Compound  Symmetry  Case  experiment  Theory  Remark  Calculated bandgap [eV]
NbPd2  Immm  (010) surface, 11.7 Å film  -  hybrid DFT (HSE06)  -  0.00
Pt3S2Te4  -  sheet  -  SCAN  -  0.52
Sc4ZrPd5  P4/mmm  (110) surface, 9.1 Å film  -  rev-vdW-DF2  -  0.00
MgNb2Ir3  P4/mmm, No. 123  (110)-oriented surface, thickness t = 6.2 Å  -  HSE03  -  0.00
Ni8Sb  I4/mmm  (001) surface, 7.2 Å film  -  hybrid DFT (HSE06)  -  0.00
ordered Mg0.5Zn0.375Cd0.125S  P1, No. 1  -  -  DFT-PBEsol  -  2.37
Fr2Na3I5  C2/m  (010) surface, 7.4 Å film  -  HSE03  -  3.47
BaRh2In  R-3m, No. 166  (11-20)-oriented surface, thickness t = 9.2 Å  -  vdW-DF-C09  -  0.00
Ca2RuSi2  C2/m, No. 12  -  -  hybrid DFT (HSE06)  -  0.00
Ba2MgF6  P-3m1, No. 164  (10-10)-oriented surface, thickness t = 14.9 Å  -  r²SCAN+SOC  doubtful  5.90
NbNO  I4_1md, No. 109  -  NbNO (P21/c): optical gap = 2.1 eV (at an unstated temperature, on a film)  MS2  -  1.27
NbPtS2Se2  Pm  sheet, 5 layers  -  HSE06+D3(BJ)  -  0.00